{"formula": "Nb2Rh", "sg": "Fmmm", "xc": "DFT-r2SCAN", "V/N [Å³ per atom]": 17}
{"formula": "Ag3InP2O8", "sg": "C2/m", "case": "-1.5% biaxial strain in the (001) plane", "xc": "DFT-PBEsol", "V/N [Å³ per atom]": 13}
{"formula": "Tl2PdO2", "sg": "Immm", "xc": "DFT (LDA)", "V/N [Å³ per atom]": 16}
{"formula": "Ru3PtNi2", "sg": "P3m1", "xc": "SevenNet-l3i5 (machine-learned potential)", "V/N [Å³ per atom]": 14}
{"formula": "TiPtRu2", "sg": "P21/m", "xc": "DFT-r2SCAN", "V/N [Å³ per atom]": 14}
{"formula": "TaV3Co4Ge4", "sg": "Pm", "xc": "DFT-r2SCAN", "V/N [Å³ per atom]": 13}
{"formula": "HgMgSeTe", "sg": "R3m", "xc": "DFT-r2SCAN", "V/N [Å³ per atom]": 31}
{"formula": "Ti2PdAuGa4", "sg": "Amm2", "xc": "DFT-r2SCAN", "V/N [Å³ per atom]": 16}
{"formula": "CeCoGeH", "sg": "P4/nmm", "case": "-0.8% biaxial strain parallel to (110)", "observed": "unstrained CeCoGeH (P4/nmm): volume = 15.78 Å³/atom (diffraction)", "xc": "DFT-PBEsol", "V/N [Å³ per atom]": 14}
{"formula": "epsilon-TiO", "case": "+1.5% biaxial strain parallel to (0001)", "observed": "unstrained TiO (Fm-3m): volume = 9.89 Å³/atom (diffraction)", "xc": "DFT-r2SCAN", "V/N [Å³ per atom]": 10}
{"formula": "HfTi2C2", "sg": "P3m1", "xc": "DFT-PBEsol", "V/N [Å³ per atom]": 13}
{"formula": "LaAuPb", "sg": "P63mc", "xc": "DFT-r2SCAN", "V/N [Å³ per atom]": 27}
{"formula": "PtNi", "sg": "Pmmn", "case": "+2% strain applied along the [001] axis", "xc": "CHGNet 0.3.0 (machine-learned potential)", "V/N [Å³ per atom]": 13}
{"formula": "K6ZnCdH10", "sg": "I-42m", "case": "-1% biaxial strain parallel to (001)", "xc": "DFT-PBEsol", "V/N [Å³ per atom]": 17}
{"formula": "CoRh6Ni", "sg": "I4/mmm", "xc": "DFT-r2SCAN", "remark": "doubtful", "V/N [Å³ per atom]": 13}
{"formula": "α-CF4", "sg": "C2/c", "observed": "volume = 13.32 Å³/atom (diffraction)", "xc": "PET-OMAD-S+D3(BJ) (machine-learned potential)", "V/N [Å³ per atom]": 15}